Calculations on AlFeCu2O4 in P-3m1, trigonal ((10-10) plane strained biaxially by +1%) with GGA-PBEsol yield a magnetization M of 0.12 μB/atom.
Calculations on PdNi3 in C2/m (no spin) with LDA (remark: doubtful: the average over energy may be far from the value at the Fermi level itself, and can even change the other way) yield a DOS near EF (about ±0.2 eV) of 2.937 states/eV per atom.
With HSE, we obtain for Cd5S3Te2 in Imm2, orthorhombic ((010) plane strained biaxially by -0.75%) a volume per atom of 28.8 Å³/atom.
With r2SCAN+D3(BJ), we obtain for 1T-TiTe2 in P-3m1 (+1% uniaxial strain along [11-20], other dimensions held) a computed bandgap of 0.00 eV. In experiments on unstrained TiTe2 (P-3m1), the band gap is 0 eV (metallic, no gap).
With HSE, we obtain for SnCaSrGeSe4 in P-1, triclinic a density ρ of 4.751 g/cc, a mean nearest-neighbour distance of 2.837 Å, a unit-cell parameter a of 8.488 Å, a unit-cell parameter b of 8.609 Å and a cell length c of 11.25 Å.
Calculations on HfTe in P4/nmm (+3.6% biaxial strain in the (001) plane, other dimensions held) with HISS yield a computed bandgap of 0.00 eV.
Calculations on C4H10Cl2N10Zn in C2/c, monoclinic with ωB97X yield a computed bandgap of 10.62 eV.
Calculations on KCNS in Pbcm (+3% uniaxial strain along [100]) with GGA-PBEsol yield a static dielectric constant ε0 of 6.4. Experiment gives unstrained KCNS (Pbcm) a static permittivity of 7.9 (298 K, at 2 MHz).